Calculated properties

| Compound | Space group | Functional | Result | measured |
|---|---|---|---|---|
| Ca2Pd | P-62m | DFT (r2SCAN) | formation energy -0.51 eV per atom | - |
| BaAuInGa2 | Imm2 | DFT (r2SCAN) | interband ε2 (3 eV) 14; interband ε2 (5 eV) 5.6 | - |
| Sc8RhPd2 | C2/m | DFT (r2SCAN) | plasma frequency 1.69 eV; rms Fermi velocity 1.59 ×10⁵ m/s; resistivity times mean free path 30.1 ×10⁻¹⁶ Ω m²; lowest plasma frequency 1.36 eV; highest plasma frequency 1.99 eV; resistivity times mean free path along best axis 22.7 ×10⁻¹⁶ Ω m² | - |
| Ca3Ga4Al7 | C2/m | DFT (r2SCAN) | absorption of a small sphere in water (400 to 700 nm) 9.6 μm²/μm³; absorption of a small sphere in water (700 to 1350 nm) 3.8 μm²/μm³ | - |
| Co2IrPt | R-3m | DFT (r2SCAN) | nearest neighbours (Co–Ir) 2.60 Å; nearest neighbours (Co–Pt) 2.65 Å | - |
| Sr2AlO4 | I4/mmm | DFT (r2SCAN) | daylight through a 10 nm film 89 %; width of hyperbolic range 0.07 eV; mean interband ε2 from 800 to 2500 nm 3.9 | - |
| La4PNS2 | P2/m | DFT (r2SCAN) | formation energy -2.03 eV per atom | - |
| Zr5Si3 | I4/mcm | DFT (r2SCAN) | volume 19.1 Å³ per atom | Zr5Si3 (P63/mcm): volume = 18.71 Å³/atom (diffraction) |
| TlYSnBr6 | P-31c | r2SCAN+rVV10 | mean Bader basin volume (Tl) 33.2 Å³; mean Bader basin volume (Y) 14.8 Å³; mean Bader basin volume (Sn) 23.4 Å³; mean Bader basin volume (Br) 41.4 Å³ | - |
| Sr3Sb2O | Cmcm | r2SCAN+rVV10 | shear modulus 24.7 GPa; Young's modulus 62.0 GPa; Poisson ratio 0.25; density 4.94 g/cm³; hydrostatic bulk modulus 41.0 GPa; universal anisotropy index 0.34 | - |
| ZrFe4Ga8 | I4/mmm | DFT (r2SCAN) | electrons per atom (filled shells, Zr 4d) 3.1; band centre from the Fermi level (filled shells, Zr 4d) -2.33 eV; electrons per atom (filled shells, Fe 3d) 6.8; band centre from the Fermi level (filled shells, Fe 3d) -2.47 eV; electrons per atom (filled shells, Ga 4s) 1.0; band centre from the Fermi level (filled shells, Ga 4s) -7.09 eV | - |
| Sc3RhPdGa3Ge | P-6 | DFT (r2SCAN) | field gradient Vzz (Sc) -0.64 ×10²¹ V/m²; field gradient's asymmetry (Sc) 0.34; quadrupole coupling size (Sc) 3.43 MHz; highest NQR line (Sc) 0.726 MHz; field gradient Vzz (Rh) 4.75 ×10²¹ V/m²; field gradient's asymmetry (Rh) 0.00 | - |
| Y3Zn4Ga4 | Immm | DFT (r2SCAN) | mean interband ε2 from 800 to 2500 nm 29 | - |
| Ba2Zn2In | Immm | DFT (r2SCAN) | reflectance (450 nm) 45 %; reflectance (550 nm) 57 %; reflectance (633 nm) 57 %; reflectance (650 nm) 57 % | - |
| Cs6H5F | C2/m | r2SCAN+rVV10 shifted to the HSE06 gap | refractive index at long wavelengths 1.68; electronic permittivity 2.82; refractive index at 589 nm 1.73; birefringence at long wavelengths 0.001; birefringence at 589 nm 0.001; Abbe number 18 | - |
| C28H29ClCuN3O4 | P1 | r2SCAN+rVV10 | mean Bader basin volume (N) 11.5 Å³; mean Bader basin volume (H) 6.4 Å³; mean Bader basin volume (Cu) 12.4 Å³; mean Bader basin volume (C) 10.1 Å³; mean Bader basin volume (O) 17.7 Å³; mean Bader basin volume (Cl) 5.5 Å³ | - |
| NaMnSn2Cl8 | P2/m | r2SCAN+U+rVV10 | field gradient Vzz (Na) -0.37 ×10²¹ V/m²; field gradient's asymmetry (Na) 0.40; quadrupole coupling size (Na) 0.932 MHz; highest NQR line (Na) 0.478 MHz; field gradient Vzz (Mn) 1.06 ×10²¹ V/m²; field gradient's asymmetry (Mn) 0.58 | - |
| CsK2MoS4 | Fmm2 | hybrid DFT (HSE06) | sizes of the largest moments within atomic spheres (Mo) 0.56 μB | - |
| C4H4N6O4 | P2_1/c | hybrid DFT (HSE06) | calculated band gap 2.58 eV | - |
| VO(PO4) | P4/n | r2SCAN+rVV10 | formation energy -2.48 eV per atom | VO(PO4) (phase not stated): formation enthalpy = -1658.5 kJ/mol (298 K) |
| Rb2LaScS4 | P2/m | r2SCAN+rVV10 | electrons per atom (filled shells, S 3p) 5.0; band centre from the valence band top (filled shells, S 3p) -1.39 eV | - |
| Ag2SiSe3 | Cmc2_1 | hybrid DFT (HSE06) | calculated band gap 1.49 eV | - |
| gamma-LiAlSiO4 | - | r2SCAN shifted to the HSE06 gap | refractive index at long wavelengths 1.54; electronic permittivity 2.39; refractive index at 589 nm 1.55; birefringence at long wavelengths 0.007; birefringence at 589 nm 0.007; Abbe number 79 | LiAlSiO4 (eucryptite): size of the birefringence = 0.014 (at 589 nm); LiAlSiO4 (α-eucryptite): refractive index = 1.572 (single crystal, at 589 nm, single value) |
| NbMo4Cr | P4/mmm | DFT (r2SCAN) | formation energy 0.04 eV per atom | - |